Simulation summary

compound & symmetry & case & theory & remark & result & observed \\
\hline
half-Heusler IrTiSb & F$\bar{4}$3m & - & DFT (LDA) & - & directional harmonic mean hole mass ⟨1/m$_h$*⟩⁻¹ 0.580 m_e & - \\
GaAuSrBa & R3m & - & r2SCAN+rVV10 & - & ΔE$_f$ -0.55 eV atom⁻¹ & - \\
ordered AlP$_{0.8}$As$_{0.2}$ & Imm2 & - & PET-MAD-S 1.6 (machine-learned potential) & - & volume 21.0 A^3/atom & - \\
ordered InP$_{0.8}$As$_{0.2}$ & I$\bar{4}$m2 & - & DFT (PBEsol) & - & directional harmonic mean hole mass ⟨1/m$_h$*⟩⁻¹ 0.077 m_e; arithmetic mean of the Voigt and Reuss shear moduli 31.04 GPa; Young's modulus (Voigt–Reuss–Hill average) 80.24 GPa; elastic stiffness c11 112.9 GPa; elastic stiffness c12 29.51 GPa & - \\
AcKSeTe & R3m & - & HSE06+BSE & - & binding energy E$_{bind}$ of the lowest momentum-direct exciton 0.435 eV; first bright exciton energy E$_X$ 2.702 eV; BSE refractive index at 589 nm 2.729 & - \\
AuLa$_2$Ba & P4mm & - & hybrid DFT (HSE06) & - & volume 37.1 A^3/atom & - \\
LiGeNO & R3m & - & DFT (PBEsol) & - & arithmetic mean of the Voigt and Reuss shear moduli 60.96 GPa; Young's modulus (Voigt–Reuss–Hill average) 153.3 GPa; elastic stiffness c11 282.4 GPa; elastic stiffness c12 84.16 GPa; elastic stiffness c13 31.75 GPa & - \\
RuTi$_5$ & P4/mmm & - & hybrid DFT (HSE06) & - & calculated E$_g$ 0.00 eV & - \\
ordered ScAl$_{0.25}$Ga$_{0.75}$ & Cm & under an applied pressure of 10 GPa & PET-OMAD-S (machine-learned potential) & - & softest optical mode frequency at q = 0 (negative if unstable) -27.10 cm-1 & - \\
Au3VTe4 & P-43m & - & DFT (r2SCAN) & - & mass per unit volume 7.829 g/cm^3; nearest-neighbor distance averaged over all atoms 2.660 Å; lattice parameter a 6.252 Å; mean Au-site bond distance (CN = 4) 2.687 Å & - \\
Sn2PbMgTe4 & P2/m & - & hybrid DFT (HSE06) & - & calculated E$_g$ 0.24 eV & - \\
L21 AlCo$_2$Mn & - & +0.8% equibiaxial strain in (001) & HSE12s & - & calculated E$_g$ 0.00 eV & - \\
GaCd$_2$AgTe$_4$ & I$\bar{4}$2m & - & hybrid DFT (HSE06) & - & ΔE$_f$ -0.50 eV atom⁻¹ & - \\
PbZnSn2Se4 & Pmmm & - & DFT (PBEsol) & - & arithmetic mean of the Voigt and Reuss shear moduli 25.84 GPa; Young's modulus (Voigt–Reuss–Hill average) 67.56 GPa; ν$_{VRH}$ 0.307; aggregate compressional wave velocity V$_P$ 3.665 km s⁻¹; aggregate shear-wave velocity V$_S$ 1.932 km s⁻¹; Debye temperature derived from elastic moduli 220.6 K & - \\
Ba2BiNbO6 & R-3 & - & optB88-vdW & - & volume 16.2 A^3/atom & - \\
Mg$_2$CaH$_6$ & P4/mmm & - & DFT (r2SCAN) & - & ΔE$_f$ -0.39 eV atom⁻¹ & - \\
Y$_2$SiMoO$_8$ & I$\bar{4}$ & (001)-plane biaxial strain: +2.4%, cell clamped out of plane & HISS+SOC & - & calculated minimum vertical band gap 4.386 eV & - \\
AlTiIrTa & F$\bar{4}$3m & - & DFT (PBEsol) & not the ground state & ΔE$_f$ -0.44 eV atom⁻¹ & - \\
BaSe3 & P-421m & - & rev-vdW-DF2 & - & calculated E$_g$ 0.88 eV & band gap = 1.6 eV (powder, optical absorption edge) \\
Al$_2$V$_2$Zr & P4/mbm & - & DFT (PBEsol) & - & compression modulus 138 GPa & - \\
Sc$_4$Y & I4/mmm & - & DFT (r2SCAN) & - & DOS near E$_F$ (about ±0.2 eV) 1.913 states/eV per atom; arithmetic mean of the Voigt and Reuss shear moduli 16.34 GPa; Young's modulus (Voigt–Reuss–Hill average) 44.08 GPa; elastic stiffness c11 82.98 GPa; elastic stiffness c12 17.12 GPa; elastic stiffness c13 45.68 GPa & - \\
Pt2AlGe & Pmc21 & - & DFT (r2SCAN) & doubtful: the cell and its end members may not have kept one structure & mixing energy relative to PtGe and PtAl in the Pnma structure -34.80 meV per atom & - \\
ordered Ba$_{0.8}$Ca$_{0.2}$S & R$\bar{3}$m & - & DFT (PBEsol) & - & static dielectric constant κ 14.4 & - \\
Na2TaBiO6 & R3 & - & DFT (r2SCAN) & - & volume 12.4 A^3/atom & - \\